{"compound": "PdAu3", "space_group": "I4/mmm", "method": "r2SCAN", "volume per atom [Å³/atom]": 16.8}
{"compound": "Ba3SrTa2O9", "space_group": "P63/m", "experimental value": "volume = 16.35 Å³/atom (diffraction)", "method": "r2SCAN", "volume per atom [Å³/atom]": 16.5}
{"compound": "LuTiTaO6", "space_group": "P21/c", "method": "r2SCAN", "volume per atom [Å³/atom]": 11.5}
{"compound": "L10 MnGa", "space_group": "P4/mmm", "method": "r²SCAN+rVV10", "volume per atom [Å³/atom]": 13.9}
{"compound": "Nb5Ge", "space_group": "Cmmm", "method": "r2SCAN", "volume per atom [Å³/atom]": 17.5}
{"compound": "LuInO3", "space_group": "P63cm", "method": "r²SCANh", "volume per atom [Å³/atom]": 13.5}
{"compound": "ZrGe2O6", "space_group": "P-31m", "method": "r²SCAN+rVV10", "volume per atom [Å³/atom]": 10.4}
{"compound": "Al2BiAs", "space_group": "I-42d", "method": "r²SCAN+rVV10", "volume per atom [Å³/atom]": 26.8}